With DFT-PBEsol, we obtain for L12 ScGa3 in Pm-3m, No. 221 a density ρ of 6.358 g/cm³, a nearest-neighbor distance averaged over all atoms of 2.863 angstrom, a lattice constant a of 4.049 angstrom and an average distance from the Ga site to its 12 nearest neighbors of 2.863 angstrom. Measurements on it find a = 4.092 Å (cubic AuCu3-type, powder X-ray diffraction).
Calculations on Zn2SSe in P3m1, No. 156 with DFT-PBEsol yield a density ρ of 4.824 g/cm³, a nearest-neighbor distance averaged over all atoms of 2.352 angstrom, a lattice constant a of 3.881 angstrom, a c lattice constant of 6.380 angstrom and an average distance from the Zn site to its 4 nearest neighbors of 2.383 angstrom.